Computed values

With DFT (LDA), we obtain for monoclinic bismuth gallium oxide BiGaO3 (space group P21/c) a theoretical widest band gap in the vicinity of the Fermi level of 3.044 eV and a theoretical gap between the highest occupied and lowest unoccupied levels of 3.044 eV.
Calculations on hexagonal Cd3SSe2 (space group P63mc) with DFT-PBEsol yield a theoretical widest band gap in the vicinity of the Fermi level of 0.605 eV and a theoretical gap between the highest occupied and lowest unoccupied levels of 0.605 eV.
Calculations on S_{Te} in tetragonal LaYO2Te (space group I4mm) (1 out of 5) with DFT-HSE06 yield a theoretical widest band gap in the vicinity of the Fermi level of 2.662 eV and a theoretical gap between the highest occupied and lowest unoccupied levels of 2.662 eV.
Calculations on neutral Te_{i} in monoclinic WMo3S7Te (space group Pm) (24-atom simulation cell) with HSE06+D3(BJ) (remark: doubtful: the cells may differ in a second way, such as a distortion that only some of them made, so their differences needn't come from the stated change) yield a theoretical widest band gap in the vicinity of the Fermi level of 0.654 eV and a theoretical gap between the highest occupied and lowest unoccupied levels of 0.654 eV.
Calculations on As_{S} (next to 1 Sn and 2 Ti) in a sheet of hafnium titanium tin sulfide Hf2Ti2SnS10 (1 out of 30) with DFT-HSE06 yield a theoretical widest band gap in the vicinity of the Fermi level of 0.710 eV and a theoretical gap between the highest occupied and lowest unoccupied levels of 0.000 eV.
With MN15, we obtain for neutral v_{Se} (site 4 of 6) in monoclinic magnesium cadmium selenide Mg3Cd5Se8 (space group Pm) (32-atom simulation cell) a theoretical widest band gap in the vicinity of the Fermi level of 3.711 eV and a theoretical gap between the highest occupied and lowest unoccupied levels of 3.711 eV.
Calculations on Ag_{Cu} in chalcopyrite CuBSe2 (1 out of 10) with DD-r2SCANH yield a theoretical widest band gap in the vicinity of the Fermi level of 2.444 eV and a theoretical gap between the highest occupied and lowest unoccupied levels of 2.444 eV.
With DFT-PBEsol, we obtain for Pb_{Ag} in monoclinic disilver carbonate (1 out of 12) a theoretical widest band gap in the vicinity of the Fermi level of 0.658 eV and a theoretical gap between the highest occupied and lowest unoccupied levels of 0.000 eV. When undoped Ag2CO3 (monoclinic, P21/m) is measured, the band gap is 2.5 eV.
Calculations on a neutral As vacancy (site 4 of 5) in In2Ga4As5Sb (space group Pm) (48-atom cell) with DFT-HSE06 yield a theoretical widest band gap in the vicinity of the Fermi level of 0.360 eV and a theoretical gap between the highest occupied and lowest unoccupied levels of 0.000 eV.
Calculations on rhombohedral perovskite lanthanum aluminium oxide with DFT-r2SCAN yield a theoretical widest band gap in the vicinity of the Fermi level of 4.560 eV and a theoretical gap between the highest occupied and lowest unoccupied levels of 4.560 eV. Measurements on it find a band gap of 5.6 eV (perovskite).
With r2SCAN+rVV10, we obtain for C_{N} (site 3 of 4) in rhombohedral indium gallium nitride InGa3N4 (space group R3m) (C doping level: 6.25%) a theoretical widest band gap in the vicinity of the Fermi level of 0.436 eV and a theoretical gap between the highest occupied and lowest unoccupied levels of 0.000 eV. Experiment gives In0.25Ga0.75N (alloy, wurtzite, P63mc) a band gap of 2.71 eV (film, spectroscopic ellipsometry).
With LDA+U, we obtain for neutral v_{Br} in tetragonal RbMnCl2Br (space group I4/mcm) (30-atom simulation cell) a theoretical widest band gap in the vicinity of the Fermi level of 3.197 eV and a theoretical gap between the highest occupied and lowest unoccupied levels of 0.000 eV.